We ran DFT (PBE) on CuCo₇ (space group Cmm2) and found that its net magnetization is 1.47 Bohr magnetons per atom.
We ran DFT (PBEsol) on LiNbO3-type lithium tantalate and found that its mean atomic volume is 10.6 Å³/atom. Measurements on it find a volume of 10.57 Å³/atom (293 K, diffraction).
We ran GW (G0W0 from PBE) on ScCuTe₂ (space group P3m1) (+2% [11-20] uniaxial strain, lateral dimensions fixed) and found that its calculated minimum direct band gap is 1.570 eV.
We ran MACE-MPA-0 (machine-learned potential) on PdAu₄ (space group C2/m) (+3% biaxial strain parallel to (010)) and found that its total energy per atom referenced to zero strain is 14.95 meV/atom and its mean in-plane stress (negative in compression) is 4.663 GPa.
We ran MACE-MPA-0 (machine-learned potential) on yavapaiite-type BaGeP₂O₈ (space group C2/m) and found that its mean atomic volume is 13.8 Å³/atom. When it is measured, the volume is 12.95 Å³/atom (293 K, diffraction).
We ran DFT (PBEsol) on HfZrN₂O (space group Cm) (+3% biaxial strain parallel to (010)) and found that its electron effective mass m* is 1.82 m_0.
We ran rev-vdW-DF2 on NbSn2S3Se3 (space group P3m1) (-3% biaxial strain in the (0001) plane) and found that its mean atomic volume is 22.7 Å³/atom.
We ran optB86b-vdW on Sn₃TeSe₅ (space group P3m1) and found that its density of electronic states g(E) within roughly 0.2 eV on either side of the Fermi level is 0.189 states/eV per atom.
We ran r2SCAN meta-GGA on Ga₃SbN₄ (space group Cm) (cell parameters taken from Ga₃AlN₄) and found that its ⟨dNN⟩ is 1.913 Å and its mean bond length between the Sb site and its 4 nearest neighbours is 2.141 Å.
When Fe₂CoPd₂Ni (space group Amm2) (uniaxially strained by +3% along [010]) is calculated with DFT (PBE), the density of electronic states g(E) within roughly 0.2 eV on either side of the Fermi level is 0.841 states/eV per atom, the spin polarization near EF is -67.74 %, the largest local spin magnetic moment μ_spin is 2.965 μB, the total energy per atom referenced to zero strain is 4.242 meV/atom and the axial stress under uniaxial loading (tensile positive) is 3.630 GPa.
When TaV₄CN₄ (space group P3m1) is calculated with MACE-MPA-0 (machine-learned potential), the mean atomic volume is 9.4 Å³/atom.
We ran DFT (PBE) on In₃Al₂As₄Bi (space group R3m) and found that its formation energy from the elements is -0.20 eV/atom.
We ran vdW-DF-C09 on FeCoF₄ (space group Cmmm) (uniaxially strained by -1.6% along [010]) and found that its largest local spin magnetic moment μ_spin is 3.726 μB.
When Ga₂Al₂NP₃ (space group Pm) is calculated with PET-MAD-S 1.6 (machine-learned potential), the shear modulus (VRH average) is 62.10 GPa, the Young's modulus E in the Hill approximation is 154.2 GPa, the maximum zone-centre vibrational frequency of the computational cell is 593.2 1/cm, the energy difference ΔE with respect to the C2 ordered configuration is 0.336 meV/atom, the Poisson's ratio (Hill) is 0.242 and the theoretical Vickers hardness (Hv, empirical model) is 9.377 GPa.
When AuLaTe₂ (space group R-3m) is calculated with HSE06@PBE, the calculated Eg is 1.37 eV.
We ran PET-OMAD-S (machine-learned potential) on tausonite (strontium titanate) and found that its isotropic aggregate VP is 7.907 km/s, its S-wave velocity of the polycrystalline material is 4.657 km/s and its Debye temperature (elastic) is 675.4 K. When it is measured, the longitudinal speed of sound is 8.029 km/s (perovskite, 298 K, Hill average of single-crystal elastic constants, ultrasonic pulse), the transverse speed of sound is 4.78 km/s (perovskite structure, polycrystal) and the Debye temperature is 515 K (from heat capacity below 9 K, on a single crystal).
We ran DFT (PBE) on AuAlMo₂O₈ (space group P2) and found that its wavenumber of the lowest-lying optical phonon at the Brillouin zone centre (negative if imaginary) is -32.59 1/cm.
We ran PET-OMat-S (machine-learned potential) on double perovskite barium iron molybdate (space group Fm-3m) (uniaxially strained by +0.75% along [111]) and found that its total energy per atom referenced to zero strain is 0.409 meV/atom and its axial stress under uniaxial loading (tensile positive) is 1.265 GPa.
We ran DFT (PBE) on YPd₃Ge (space group P4mm) and found that its formation energy from the elements is -0.75 eV/atom.
When a sheet of C (+2% uniaxial strain in its plane, at right angles to a shortest lattice vector, other dimensions held) is calculated with DFT (PBE), the wavenumber of the lowest-lying optical phonon at the Brillouin zone centre (negative if imaginary) is 866.0 1/cm.
When WAl₄ (space group I4/m) is calculated with SCAN, the density of electronic states g(E) within roughly 0.2 eV on either side of the Fermi level is 0.503 states/eV per atom.
We ran SCAN on ordered Hf₀.₅Ti₀.₅GeSi (space group C2) (uniaxially strained by +1.6% along [001]) and found that its calculated Eg is 0.00 eV.
We ran HSE06 hybrid DFT on ScGaO₃ (space group P6₃/mmc) (+1.2% biaxial strain parallel to (11-20)) and found that its calculated Eg is 4.61 eV.
We ran DFT (PBEsol) on Sr2HfSnO6 (space group I4/m) (-1% biaxial strain in the (001) plane) and found that its mean atomic volume is 13.2 Å³/atom.
When B2 HfRu is calculated with DFT (PBEsol), the unit-cell parameter a is 3.206 Å, the ρ_calc is 14.08 g/cm3 and the ⟨dNN⟩ is 2.777 Å. As measured, it has a = 3.225 Å (diffraction).
When ordered Zr₀.₅Ti₀.₅CoP (space group P-4m2) is calculated with DFT (PBEsol), the mean atomic volume is 14.0 Å³/atom.
When BaFCl (space group F-43m) (at a pressure of 2 GPa) is calculated with DFT-LDA, the unit-cell parameter a is 6.652 Å, the ρ_calc is 4.328 g/cm3, the ⟨dNN⟩ is 2.880 Å, the shortest Ba nearest-neighbour distance is 2.880 Å, the longest Ba–X distance (X = first-shell neighbor) is 2.880 Å and the volumetric strain is -3.848 %. In experiments on BaFCl (phase not stated) at ambient pressure, the density is 4.51 g/cm³ (291 K, tetragonal).
We ran MACE-MPA-0 (machine-learned potential) on CoCuIn₃ (space group P3m1) and found that its formation energy from the elements is 0.01 eV/atom.
When PbHg5S3Se3 (space group Cm) is calculated with r2SCAN0, the calculated minimum direct band gap is 1.560 eV.
We ran AM05 on SiO2 (space group P6222) (+0.5% uniaxial strain along [1-100]) and found that its mean atomic volume is 13.9 Å³/atom. In the lab, unstrained SiO2 (P6222) shows a volume of 13.23 Å³/atom (diffraction).
When ordered Ga₀.₅Al₀.₅N (space group P3m1) (+1% biaxial strain parallel to (0001)) is calculated with GW (G0W0 from PBE), the calculated minimum direct band gap is 4.020 eV.
When V₂W₃C₂N₃ (space group Pm) (-1.5% biaxial strain parallel to (001)) is calculated with DFT-LDA (remark: doubtful), the total energy per atom referenced to zero strain is 12.91 meV/atom.